Task: estimate the PET-MAD-S 1.6 (machine-learned potential) result for Cs2SeF2Br3Cl (Fmm2, no. 42).
Answer: highest zone-centre vibration of the computed cell 434.9 cm⁻¹

Q: What does r2SCAN+rVV10 give for Sn2PtSe3S3 (P1)?
A: The theoretical band gap is 1.32 eV.

Task: estimate the DFT (PBEsol) result for Zr2InN (R-3m, no. 166).
Answer: formation energy -1.19 eV/atom

Task: estimate the HISS+SOC result for KRbCdSnCl6 (R3, no. 146).
Answer: volume 30.0 Å³/atom

Task: estimate the r2SCAN meta-GGA result for Ca3MnC4 (C2/m, no. 12).
Answer: density of states within about 0.2 eV of the Fermi level 0.287 states/eV per atom, spin polarisation near the Fermi level -32.22 % and largest spin moment on one atom 2.769 μB

Q: What does MACE-MPA-0+D3(BJ) (machine-learned potential) give for ordered AlSeBr0.25Cl0.25I0.5 (P1, no. 1)?
A: The shear modulus (Hill average) is 8.53 GPa, the Young's modulus (Hill average) is 21.37 GPa and the Poisson's ratio (Hill average) is 0.253.

Q: What does r2SCAN meta-GGA give for Ti4MoWAl6 (C2/m)?
A: The lowest optical phonon at the zone centre (negative if imaginary) is 119.7 cm⁻¹.

Q: What does DFT (PBEsol) give for Pb3GeSe4 (R-3m) (remark: without LO-TO splitting)?
A: The highest zone-center phonon frequency is 166 cm-1.

Q: What does r2SCAN meta-GGA give for ordered Cs0.5Na0.5MgSb0.25As0.75 (I4mm, no. 107)?
A: The density is 3.401 g/cm³, the mean distance to the nearest neighbour is 2.974 Å, the lattice constant a is 6.421 Å, the lattice constant c is 17.90 Å, the mean distance from Sb to its 4 nearest neighbours is 2.961 Å and the mean distance from As to its 4 nearest neighbours is 2.688 Å.

Q: What does WC give for Zr2AgAl (P4/mmm, no. 123)?
A: The formation energy is -0.31 eV/atom.

Task: estimate the r2SCAN meta-GGA result for Ga2Al5P4Sb3 (R3m, no. 160) ((11-20) biaxial strain, ε = +4.5%).
Answer: lattice constant a 4.192 Å, lattice constant c 73.34 Å, density 3.527 g/cm³, mean distance to the nearest neighbour 2.495 Å, shortest distance from Sb to its first shell of neighbours 2.610 Å and longest distance from Sb to its first shell of neighbours 2.772 Å

Q: What does HISS give for CaAuLi (Cm, no. 8)?
A: The theoretical band gap is 0.00 eV.
As measured, CaAuLi (Pnma) has a band gap of 0 eV (metallic, no gap).

Q: What does DFT (PBEsol) give for ZnAlPS (R3m, no. 160)?
A: The lowest optical phonon at the zone centre (negative if imaginary) is 85.04 cm⁻¹, the mean electronic relative permittivity is 7.152, the lattice thermal conductivity across the c axis at 300 K is 22.42 W/(m K), the long-wavelength refractive index (mean over directions) is 2.674 and the birefringence (extraordinary less ordinary index) is 0.004.

Q: What does DFT (PBEsol) give for Ba2SrO3 (Cmcm, no. 63) (at 1.5 GPa) (remark: without LO-TO splitting)?
A: The highest zone-center phonon frequency is 452 cm-1.

Q: What does HSE06 hybrid DFT give for SrAg2S2 (I41/amd, no. 141) (+2% [110] uniaxial strain)?
A: The theoretical band gap is 3.00 eV.

Task: estimate the optB88-vdW+U result for InVO2 (R-3m, no. 166) (under +4.5% shear between [0001] and [1-100]).
Answer: net magnetic moment 0.50 μB/atom

Q: What does HISS give for Sr2CaSnTe2Se2 (P2/m, no. 10)?
A: The theoretical band gap is 2.48 eV.

Task: estimate the optB86b-vdW result for ordered Cd0.25Zn0.75O (P-4m2, no. 115).
Answer: formation energy -1.45 eV/atom

Q: What does r2SCAN meta-GGA give for NiAs-type NbS (initially NiAs-type)?
A: The theoretical band gap is 0.00 eV.

Q: What does HSE06 hybrid DFT give for AuMgCu2 (P4/mmm)?
A: The lowest optical phonon at the zone centre (negative if imaginary) is 111.8 cm⁻¹.

Task: estimate the r2SCAN meta-GGA result for Ga2S3 (R-3, no. 148) (remark: doubtful).
Answer: static dielectric constant 27.9
When Ga2S3 (γ, F-43m) is measured, the static permittivity is 7.5 (298 K, infrared reflectivity).

Q: What does DFT (PBEsol) give for MgPt5As (P4/mmm, no. 123)?
A: The theoretical band gap is 0.00 eV.

Q: What does HISS+SOC give for BaTaNbF6 (P312, no. 149)?
A: The mean electron effective mass is 0.16 m_e.

Task: estimate the HSE06 hybrid DFT result for Mo2CuB2 (Immm, no. 71) (remark: doubtful: it includes the strain energy of another functional's geometry).
Answer: formation energy -0.26 eV/atom